{"compound": "monoclinic Fe7Ni3", "space_group": "C2/m", "method": "r2SCAN", "shear modulus μ [GPa]": 69, "Young's modulus [GPa]": 183}
{"compound": "hexagonal Hf6NiBi2", "space_group": "P-62m", "method": "r2SCAN", "shear modulus μ [GPa]": 66, "Young's modulus [GPa]": 167}
{"compound": "tetragonal CoAl5", "space_group": "I4/mcm", "method": "r2SCAN", "shear modulus μ [GPa]": 57, "Young's modulus [GPa]": 145}
{"compound": "inverse spinel NiFe2O4", "space_group": "P4_122", "method": "r2SCAN+U", "shear modulus μ [GPa]": 75, "Young's modulus [GPa]": 201, "measured": "NiFe2O4 (Fd-3m): shear modulus 73.4 GPa (polycrystal, 298 K), Young's modulus 180 GPa"}
{"compound": "cubic GaAl3As4", "space_group": "P-43m", "method": "r2SCAN", "shear modulus μ [GPa]": 45, "Young's modulus [GPa]": 113}
{"compound": "rhombohedral Th2Mn2Co15", "space_group": "R-3m", "method": "r2SCAN", "shear modulus μ [GPa]": 45, "Young's modulus [GPa]": 122}
{"compound": "orthorhombic Y4Co", "space_group": "Fdd2", "method": "r2SCAN", "shear modulus μ [GPa]": 17, "Young's modulus [GPa]": 45}
{"compound": "rhombohedral Sc4HfN4", "space_group": "R-3m", "method": "r2SCAN", "shear modulus μ [GPa]": 95.7, "Young's modulus [GPa]": 240}
{"compound": "CaCu5-type LaNi5", "method": "r2SCAN", "shear modulus μ [GPa]": 63, "Young's modulus [GPa]": 165, "measured": "shear modulus 55.5 GPa (single crystal), Young's modulus 162.8 GPa (0 K, resonant ultrasound)"}
{"compound": "hexagonal Gd2Fe2Br", "space_group": "P6_3/mmc", "method": "r2SCAN", "shear modulus μ [GPa]": 31, "Young's modulus [GPa]": 81}
{"compound": "delta′-Ti2N", "space_group": "I41/amd", "method": "r2SCAN", "shear modulus μ [GPa]": 115, "Young's modulus [GPa]": 289}
{"compound": "powellite (CaMoO4)", "method": "r2SCAN+U", "shear modulus μ [GPa]": 41, "Young's modulus [GPa]": 105, "measured": "shear modulus 40 GPa, Young's modulus 103 GPa"}
{"compound": "monoclinic Li3Co2FeO6", "space_group": "C2/m", "method": "r2SCAN+U", "shear modulus μ [GPa]": 99, "Young's modulus [GPa]": 246}
{"compound": "orthorhombic V6Mo5Al", "space_group": "Immm", "method": "r2SCAN", "shear modulus μ [GPa]": 76, "Young's modulus [GPa]": 205}
{"compound": "tetragonal MgNi2Si2", "space_group": "I4/mmm", "method": "r2SCAN", "shear modulus μ [GPa]": 31, "Young's modulus [GPa]": 85}
{"compound": "CaSnF6", "space_group": "R-3", "method": "r2SCAN+rVV10", "shear modulus μ [GPa]": 16, "Young's modulus [GPa]": 37}
{"compound": "rhombohedral ZnAl4As4Se", "space_group": "R3m", "method": "r2SCAN", "shear modulus μ [GPa]": 42, "Young's modulus [GPa]": 105.1}
{"compound": "orthorhombic TaNiPt2", "space_group": "Pmmn", "method": "r2SCAN", "shear modulus μ [GPa]": 100, "Young's modulus [GPa]": 266}
{"compound": "triclinic Co9FeO20", "space_group": "P-1", "method": "r2SCAN+U+rVV10", "shear modulus μ [GPa]": 42, "Young's modulus [GPa]": 106}
{"compound": "orthorhombic SrGe6N8", "space_group": "Imm2", "method": "r2SCAN", "shear modulus μ [GPa]": 73, "Young's modulus [GPa]": 182}
{"compound": "TaVNi", "space_group": "Amm2", "method": "r2SCAN", "shear modulus μ [GPa]": 94, "Young's modulus [GPa]": 247}
{"compound": "Ba4Ir3O10", "space_group": "Cmce", "method": "r2SCAN", "shear modulus μ [GPa]": 48, "Young's modulus [GPa]": 126}
{"compound": "orthorhombic Ti2Sn3O10", "space_group": "Cmm2", "method": "r2SCAN", "shear modulus μ [GPa]": 104.9, "Young's modulus [GPa]": 271}
{"compound": "Ti2MoAu", "space_group": "P4/mmm", "method": "r2SCAN", "shear modulus μ [GPa]": 46, "Young's modulus [GPa]": 126}
{"compound": "orthorhombic La3BiO7", "space_group": "Cmcm", "method": "r2SCAN", "shear modulus μ [GPa]": 65, "Young's modulus [GPa]": 167}
{"compound": "ScTiN2", "space_group": "R-3m", "method": "r2SCAN", "shear modulus μ [GPa]": 193, "Young's modulus [GPa]": 462}
{"compound": "Tl3S2", "space_group": "P21/m", "method": "r2SCAN+rVV10", "shear modulus μ [GPa]": 7, "Young's modulus [GPa]": 20}
{"compound": "tetragonal Na3BeH5", "space_group": "I4/mcm", "method": "r2SCAN", "shear modulus μ [GPa]": 19, "Young's modulus [GPa]": 47}
{"compound": "monoclinic LaBi3S6", "space_group": "P2_1/m", "method": "r2SCAN+rVV10", "shear modulus μ [GPa]": 26, "Young's modulus [GPa]": 67}
{"compound": "Sr2Nb5O9", "space_group": "P4/mmm", "method": "r2SCAN", "shear modulus μ [GPa]": 109, "Young's modulus [GPa]": 277}
{"compound": "Cu2InAlS4", "space_group": "I-4", "method": "r2SCAN", "shear modulus μ [GPa]": 32, "Young's modulus [GPa]": 84}
{"compound": "cubic Nb2MoRu", "space_group": "Fm-3m", "method": "r2SCAN", "shear modulus μ [GPa]": 106, "Young's modulus [GPa]": 276}